Simulation summary

Calculations on a neutral oxygen vacancy (V_O) (site 1 of 2) in Hg2SO4 in P2/c (28-atom host supercell, chemical potentials taken from the elemental phases) with SevenNet-0+D3(BJ) (machine-learned potential) yield a defect formation energy of 2.22 eV.
With LDA, we obtain for MnP-type CrP in Pnma (remark: doubtful: it includes the strain energy of another functional's geometry) an energy of formation of -0.64 eV/atom. In experiments on CrP (Pnma), the formation enthalpy is -106.7 kJ/mol, or -0.5529 eV/atom (298 K, relative to red phosphorus).
Calculations on a neutral Pt vacancy in Janus PtSSe in P3m1 (27-atom cell, from the pure elements) with optB88-vdW (remark: doubtful: it includes the strain energy of another functional's geometry) yield a defect formation energy of 2.16 eV.
With PBE+D3(BJ), we obtain for a neutral selenium vacancy (V_Se) (site 1 of 4) in 4H-NbSe2 (Se-rich environment, 36 atoms per supercell) a defect formation energy of 2.78 eV.
With PW91, we obtain for the (0001) surface of 4H-Ag in P63/mmc (11.9 Å film) a calculated band gap of 0.00 eV. In the lab, bulk Ag (Fm-3m) shows a band gap of 0 eV (a metal, no gap).
Calculations on the (100) facet of intermetallic RhCuAl4 in I422 (slab thickness = 9.0 Å) with GGA-PBEsol yield a work function of 4.40 eV.
With PBE+rVV10L, we obtain for a neutral antimony vacancy (V_Sb) in Ga2AlAs2Sb in Imm2 (30-atom host supercell, chemical potentials taken from the elemental phases) (remark: doubtful: it includes the strain energy of another functional's geometry) a defect formation energy of 2.38 eV.
Calculations on intermetallic TiVMnFe in P4mm with SevenNet-l3i5 (machine-learned potential) yield an elastic constant C44 of 24.36 GPa, a Poisson's ratio (Hill average) of 0.407, a longitudinal speed of sound in a polycrystal of 5.857 km/s, a transverse speed of sound in a polycrystal of 2.320 km/s and an elastic Debye temperature of 336.9 K.
With LDA, we obtain for sulfur at the selenium position (S_Se) (next to 3 Sb) in a sheet of Bi2Sb4Se6Te3 (1 out of 12) (remark: doubtful) an ionization energy of 5.96 eV.
With GGA-PBE, we obtain for a 2D sheet of CuSb2GaSe5 in P3m1 (2-layer slab) (remark: doubtful) a work function of 4.51 eV.
Calculations on cadmium at the indium position (Cd_In) (11-fold site) in intermetallic Ag3In4 in Amm2 (with 6.25% cadmium) with GGA-PBEsol yield a density of states within about 0.4 eV of the Fermi level of 0.330 states/eV per atom.
With WC, we obtain for NiCdAl4 in C2/m a volume of 17.8 Å³/atom.
Calculations on a neutral Al vacancy (next to 3 As and 1 P) in Al2PAs in R3m (52-atom cell, from the pure elements) with PET-OMat-S (machine-learned potential) yield a defect formation energy of 4.09 eV.
With RPBE+D3, we obtain for a (110)-oriented slab of gallium antimonide GaSb (t ≈ 9 Å, outermost Sb atoms replaced with As) an ionization energy of 4.65 eV.
With MS2, we obtain for intermetallic FeCoPdNi in Pmmm a density of states within about 0.4 eV of the Fermi level of 0.433 states/eV per atom, a spin polarisation near the Fermi level of -32.67 % and a largest spin moment on one atom of 3.016 μB.
With PW91, we obtain for SnGe3 in Fmm2 a density of states within about 0.4 eV of the Fermi level of 0.098 states/eV per atom.
Calculations on a 2D sheet of ordered Sn0.5Ge0.5Se in Pmc2_1 (1L) with rev-vdW-DF2 yield a cleavage energy of 0.51 J/m2.
With LDA, we obtain for bismuth at the ruthenium position (Bi_Ru) in zirconium ruthenium oxide ZrRuO4 in Cmmm (1 out of 4) (remark: doubtful: the moment doesn't fit the electron count, so bands are partly filled on this k-mesh) a net spin moment of the cell of 1.228 μB and a largest spin moment on one atom of 1.094 μB.
With r²SCAN, we obtain for Sn6AlSi14Ge21 in Cm a lattice constant a of 6.975 Å, a lattice constant b of 12.08 Å and a lattice constant c of 23.40 Å.
Calculations on In2AlP2As in P3m1 with GGA-PBE yield a volume of 25.5 Å³/atom.
With LDA, we obtain for a 2D sheet of tantalum molybdenum sulfide TaMoS4 a density of states within about 0.4 eV of the Fermi level of 0.413 states/eV per atom.
Calculations on a neutral Sb-on-In antisite (next to 1 P and 3 Sb) in In2PSb in P3m1 (36-atom cell) with SCAN (remark: doubtful) yield a net spin moment of the cell of 0.250 μB and a largest spin moment on one atom of 0.048 μB.
With r²SCAN, we obtain for the (0001) surface of C40 NbSi2 in P6222 (4.4 Å film) a work function of 4.27 eV. Experimentally, NbSi2 (P6222) has a work function of 4.19 eV (298 K).
With GGA-PBE, we obtain for the (001) facet of cadmium selenide CdSe in Fm-3m (slab thickness = 8.6 Å) a surface energy of 0.24 J/m2.